When Ge6SnSi3C6 in Pm is calculated with r2SCAN0, the theoretical band gap Eg is 1.62 eV.
When UCu2P2O10 in C2/m (+3% biaxial strain in the (010) plane) is calculated with HSE06, the theoretical band gap Eg is 3.78 eV.
When In2CN2O2 in P63/mmc is calculated with DD-r2SCANH, the theoretical band gap Eg is 3.99 eV.
We ran PBEsol on Sc2In3AlN6 in P3m1 and found that its theoretical band gap Eg is 0.96 eV.
When Sr2CuPd3P4 in P-4m2 (on the lattice of Sr2CuNi3P4) is calculated with WC, the theoretical band gap Eg is 0.00 eV.
When BaB2HfO6 in R-3 is calculated with HSE06, the theoretical band gap Eg is 6.65 eV.
As measured, AgBiTe2 (rocksalt (B1), Fm-3m) has a band gap of 0.3 eV. We ran MS2 on AgBiTe2 in R-3m (started as R-3m) and found that its theoretical band gap Eg is 0.00 eV.
In the lab, ZnMoO4 (wolframite, P2/c) shows a band gap of 3.22 eV. We ran PBE0 on ZnMoO4 in I41/a and found that its theoretical band gap Eg is 3.79 eV.
When BaTi2AlO6 in Cm is calculated with PBEsol+DMFT, the theoretical band gap Eg is 1.12 eV.
Experiment gives unstrained In2O3 (Ia-3) a band gap of 2.7 eV. When In2O3 in Cmc21 (-3% biaxial strain in the (001) plane) is calculated with HSE06, the theoretical band gap Eg is 2.80 eV.
When CrS2 in Fmm2 is calculated with r2SCAN-L, the theoretical band gap Eg is 0.53 eV.
In the lab, BiSI (Pnma) shows a band gap of 1.63 eV (band-edge photoluminescence peak at room temperature). When demicheleite-(I) (BiSI) is calculated with PBE0@PBE, the theoretical band gap Eg is 3.18 eV.
When YSc2Si4 in Immm is calculated with LDA, the theoretical band gap Eg is 0.00 eV.
We ran PBEsol on V5Ru2Fe in I4/mmm (+1% uniaxial strain along [001]) and found that its theoretical band gap Eg is 0.00 eV.
Measurements on Ti3Pt (Pm-3n) find a band gap of 0 eV (A15, a metal, no gap). We ran LDA on A15 Ti3Pt and found that its theoretical band gap Eg is 0.00 eV.
When ZrNb2SiC4 in P3m1 is calculated with HSE06, the theoretical band gap Eg is 0.00 eV.
We ran HSE06+D3 on Zr2TiSn2Se10 in P3m1 (-1.6% uniaxial strain along [1-100]) and found that its theoretical band gap Eg is 0.75 eV.
When AuSbTe in C2/c is calculated with optB88-vdW, the theoretical band gap Eg is 0.38 eV.
We ran HSE06 on VPtS3Se in Pm (remark: doubtful: the cells may differ in a second way, such as a distortion that only some of them made, so their differences needn't come from the stated change) and found that its theoretical band gap Eg is 0.73 eV.
When Al4P3Sb in P-4m2 is calculated with BEEF-vdW, the theoretical band gap Eg is 0.86 eV.
When ZnCdHg4S2Se4 in Cm (+4.5% biaxial strain in the (100) plane) is calculated with vdW-DF2, the theoretical band gap Eg is 0.00 eV.
We ran TPSS on HfOS in P213 (+1.5% uniaxial strain along [001]) and found that its theoretical band gap Eg is 2.89 eV.
When MnCoSn2 in P6/mmm (spins parallel) is calculated with v2-sregTM, the theoretical band gap Eg is 0.00 eV.
In the lab, UNi2Al3 (P6/mmm) shows a band gap of 0 eV (hexagonal, a metal, no gap). When UNi2Al3 in P6/mmm is calculated with HSE06 (remark: not the ground state), the theoretical band gap Eg is 0.00 eV.
We ran HSE06+D3 on AsCl3 in R-3 and found that its theoretical band gap Eg is 5.10 eV.
When PbVO3 in P21/m (no spin) is calculated with r2SCAN, the theoretical band gap Eg is 0.00 eV.
When La4GePTe2 in Imma (Imma order with 46% unlike pairs) is calculated with r2SCAN, the theoretical band gap Eg is 0.00 eV.
When Ca8Zn6CdSn in Cmmm is calculated with PBEsol, the theoretical band gap Eg is 0.00 eV.
When In3GaAl2As6 in C222 is calculated with PBEsol, the theoretical band gap Eg is 0.37 eV.
We ran HSE06 on Sn4Ge4SeSTe6 in P-1 (-1.2% biaxial strain in the (001) plane) and found that its theoretical band gap Eg is 0.21 eV.
Experiment gives InGaO3 (β-Ga2O3 type, C2/m) a band gap of 3.3 eV (approximate). When hexagonal InGaO3 in P63/mmc is calculated with r2SCAN, the theoretical band gap Eg is 2.17 eV.
When CoIrAl2Cu2 in C2/m is calculated with PBEsol, the theoretical band gap Eg is 0.00 eV.